First-principles data

r²SCAN shifted to the HSE06 gap predicts that BaHg2F8 (I422) has an index of refraction at 589 nm for light polarized perpendicular to the c-axis of 1.72 and a refractive index nc at 589 nm of 1.87.
r²SCAN+U predicts that Ba2Fe2Ti4O13 (C2/m) has a stiffness coefficient c46 of 9.9 GPa.
r²SCAN+rVV10 gives In2Te2Se (Cc) a stiffness coefficient c46 of -4.7 GPa.
r²SCAN+U predicts that Ca2BiMnO6 (Cmc2_1) has a hole mass parallel to the c-axis of 1.8 m_e, a mh* (∥ b) of 4.9 m_e and a mh* (∥ a) of 12 m_e.
DFT (r2SCAN) gives Cd3(AsO4)2 (cadmium arsenate) (P2_1/c) a volume per atom of 14 Å³ per atom. When it is measured, the volume is 13.91 Å³/atom (diffraction).
r²SCAN+rVV10 gives C12H18O4 (Cc) a stiffness coefficient c11 of 24.1 GPa, a stiffness coefficient c12 of 8.0 GPa, a stiffness coefficient c13 of 7.4 GPa, a stiffness coefficient c22 of 19.0 GPa, a stiffness coefficient c23 of 8.6 GPa and a stiffness coefficient c33 of 22.6 GPa.
DFT (r2SCAN) predicts that La2AgGa3 (Fmmm) has a volume per atom of 24 Å³ per atom.
r²SCAN shifted to the HSE06 gap gives CsPO3 (P21/c) a n(0) of 1.57, a high-frequency relative permittivity of 2.47, a refractive index at a wavelength of 589 nm of 1.58, a Δn(λ → ∞) of 0.021, a Δn at 589 nm of 0.022 and a constringence of 76.
DFT (r2SCAN) gives Y3O (R-3c) a (ρλ)_max (worst transport axis) of 41.0 ×10⁻¹⁶ Ω m².
DFT (r2SCAN) predicts that La12Fe6Ge (Im-3) has a density of states at the Fermi energy of 1.00 per eV per atom.
DFT (r2SCAN) predicts that Ag3O (P21/m) has an Ag 4d PDOS per atom integrated over occupied states of 9.8, a normalized first moment of the occupied Ag 4d projected density of states about EF of -3.87 eV, an O 2p PDOS per atom integrated over occupied states of 5.1 and a normalized first moment of the occupied O 2p projected density of states about EF of -3.15 eV.
hybrid DFT (HSE06) predicts that α-BaZn2As2 has a theoretical bandgap of 0.8 eV. Experimentally, BaZn2As2 (tetragonal ThCr2Si2-type (beta), I4/mmm) has a band gap of 0.23 eV (ceramic, four-probe dc conductivity).
DFT (r2SCAN) gives AuIrSe2 (R-3m) an E(VB) − E(VB−1) of 0.03 eV.
DFT (r2SCAN) predicts that MnCoRhSi (F-43m) has a modulus of rigidity of 96.5 GPa, a Young's modulus of 253 GPa, a Poisson's coefficient ν of 0.31, a theoretical density of 8.35 g/cm^3, a K of 223 GPa and an A^U of 0.44.
DFT (r2SCAN) gives MgCu4Zn2 (I4/mmm) a volume per atom of 14 Å³ per atom.
DFT (r2SCAN) gives SrCu4BiP2 (P4/mmm) a reflectance trough wavelength of 510 nm and a reflectivity at the dip of 33 %.